First-principles data

r2SCAN, Reuss's bound at 300 K gives CrMn2O4 (No. 15) a r2SCAN Reuss-averaged bulk modulus at 300 K of 167.5 GPa.
r2SCAN, Reuss's bound at 300 K predicts that rocksalt ZrN has a r2SCAN Reuss-averaged bulk modulus at 300 K of 253.8 GPa. When it is measured, the bulk modulus is 216 GPa (single crystal, from measured single-crystal elastic constants).
r2SCAN, Reuss's bound at 300 K predicts that BiSr2KF8 (No. 139) has a r2SCAN Reuss-averaged bulk modulus at 300 K of 62.9 GPa.
r2SCAN, Reuss's bound at 300 K gives IrHfGe (No. 62) a r2SCAN Reuss-averaged bulk modulus at 300 K of 202.3 GPa.
r2SCAN, Reuss's bound at 300 K predicts that Hf3MgN (No. 63) has a r2SCAN Reuss-averaged bulk modulus at 300 K of 114.9 GPa.
r2SCAN, Reuss's bound at 300 K predicts that Ga2ZnZr (No. 123) has a r2SCAN Reuss-averaged bulk modulus at 300 K of 106.1 GPa.
r2SCAN, Reuss's bound at 300 K predicts that Sc2TeSe (No. 160) has a r2SCAN Reuss-averaged bulk modulus at 300 K of 73.6 GPa.
r2SCAN, Reuss's bound at 300 K predicts that NiTiAs2 (No. 62) has a r2SCAN Reuss-averaged bulk modulus at 300 K of 122.7 GPa.
r2SCAN, Reuss's bound at 300 K gives α-PbO2-type SnO2 (Pbcn) a r2SCAN Reuss-averaged bulk modulus at 300 K of 194.3 GPa. Experimentally, it has a bulk modulus of 208 GPa (powder, X-ray diffraction in a diamond anvil cell).